Simulation summary

According to DFT (r2SCAN), cubic Sc₃Ti₁₃C₁₄ [No. 221] has a magnetic moment of 0.00 μB/atom.

As measured, FeBe2 (P63/mmc) has a saturation moment per atom of 0.65 μB (magnetization). According to DFT (r2SCAN), C14 FeBe₂ [No. 194] has a magnetic moment of 0.71 μB/atom.